SnSi$_{4}$GeC$_{4}$ (Cm) | optB88-vdW | energy of formation: 0.2 eV per atom
NaLiAsPN$_{4}$ (I$\bar{4}$), (100) face, film thickness 4.9 Å | PET-MAD-S 1.6 (machine-learned potential) | surface energy: 1.5 J/m²
MgZnO2 (R3m), (11-20) surface, 9.7 Å film | HSE06 | ionization potential: 6.6 eV
Ta2O5 (Cmmm), (010) surface, 19.5 Å film | PBEsol | computed smallest direct gap: 1.890 eV [observed: bulk Ta2O5 (Amm2): band gap = 4.0 eV (powder, diffuse reflectance)]
InGa$_{2}$P$_{2}$As (Imm2), (010) face, film thickness 8.0 Å | revTPSS (remark: doubtful: it includes the strain energy of another functional's geometry) | surface energy: 0.6 J/m²
In, slab cut parallel to the (111) plane, around 10 Å in thickness | LDA | work function: 4.1 eV
fcc Co | PBE | net moment: 1.6 μB per atom [observed: saturation moment per atom = 1.7 μB (fcc, approximate value)]
LiPbOI (C2/m), (010) surface, 6.1 Å film | MACE-MPA-0 (machine-learned potential) | surface energy: 0.2 J/m²